DFT (r2SCAN) predicts that AuCu3-type YIn3 (Pm-3m) has a νH of 0.298, a longitudinal wave speed cL in a polycrystal of 3.660 km/s, a transverse acoustic velocity vT in polycrystalline form of 1.962 km/s and a Debye temperature from elastic constants of 224.2 K.
DFT-PBEsol predicts that cubic calcium metasilicate perovskite (Pm-3m) has a νH of 0.217, a longitudinal wave speed cL in a polycrystal of 10.31 km/s, a transverse acoustic velocity vT in polycrystalline form of 6.200 km/s and a Debye temperature from elastic constants of 973.8 K. Experimentally, CaSiO3 (wollastonite, P-1) has a longitudinal speed of sound of 7.48 km/s, a transverse speed of sound of 4.26 km/s and a Debye temperature of 594 K (from elastic constants).
DFT-PBEsol predicts that Pt7Li (Fm-3m) (at the lattice parameters of Pt7Cu) has a νH of 0.332, a longitudinal wave speed cL in a polycrystal of 4.378 km/s, a transverse acoustic velocity vT in polycrystalline form of 2.195 km/s and a Debye temperature from elastic constants of 299.7 K.
WC predicts that CsCl-type cesium bromide (Pm-3m) has a νH of 0.243, a longitudinal wave speed cL in a polycrystal of 2.585 km/s, a transverse acoustic velocity vT in polycrystalline form of 1.506 km/s and a Debye temperature from elastic constants of 148.4 K. Experimentally, it has a Poisson's ratio of 0.26 (cubic, 293 K, polycrystal average from single-crystal data), a longitudinal speed of sound of 2.478 km/s (CsCl type, single crystal, 298 K, Hill average of single-crystal constants, ultrasonic pulse), a transverse speed of sound of 1.393 km/s (CsCl structure, polycrystal, derived from elastic constants and density, VRH average) and a Debye temperature of 123 K (CsCl structure, 298 K, from Debye-Waller factors, X-ray/neutron diffraction or Mossbauer).
DFT (LDA) predicts that cubic thallium iodide has a νH of 0.316, a longitudinal wave speed cL in a polycrystal of 2.321 km/s, a transverse acoustic velocity vT in polycrystalline form of 1.204 km/s and a Debye temperature from elastic constants of 124.3 K. Experiment gives TlI (Cmcm) a Debye temperature of 103 K (polycrystal, calorimetric, specific heat at 1.7-20 K).
DFT-PBEsol predicts that L12 TiPt3 (Pm-3m) has a νH of 0.298, a longitudinal wave speed cL in a polycrystal of 4.948 km/s, a transverse acoustic velocity vT in polycrystalline form of 2.655 km/s and a Debye temperature from elastic constants of 359.4 K.
DFT-PBE gives LiGaF4 (P-43m) a νH of 0.351.
DFT (r2SCAN) predicts that rocksalt scandium nitride has a νH of 0.189, a longitudinal wave speed cL in a polycrystal of 10.14 km/s, a transverse acoustic velocity vT in polycrystalline form of 6.281 km/s and a Debye temperature from elastic constants of 914.7 K. Experiment gives it a Debye temperature of 721 K.
DFT-PBE predicts that AgNbO3 (silver niobate) (Fd-3m) has a νH of 0.316, a longitudinal wave speed cL in a polycrystal of 5.711 km/s, a transverse acoustic velocity vT in polycrystalline form of 2.960 km/s and a Debye temperature from elastic constants of 404.1 K.
AM05 predicts that α′-Ag3In has a νH of 0.372, a longitudinal wave speed cL in a polycrystal of 3.627 km/s, a transverse acoustic velocity vT in polycrystalline form of 1.636 km/s and a Debye temperature from elastic constants of 209.1 K.
DFT (r2SCAN) gives ordered AcZn0.5Hg0.5 (Fm-3m) a νH of 0.291, a longitudinal wave speed cL in a polycrystal of 2.848 km/s, a transverse acoustic velocity vT in polycrystalline form of 1.545 km/s and a Debye temperature from elastic constants of 162.7 K.
DFT-PBEsol gives TiSiO4 (titanium orthosilicate) (F-43m) a νH of 0.397, a longitudinal wave speed cL in a polycrystal of 8.937 km/s, a transverse acoustic velocity vT in polycrystalline form of 3.695 km/s and a Debye temperature from elastic constants of 454.1 K.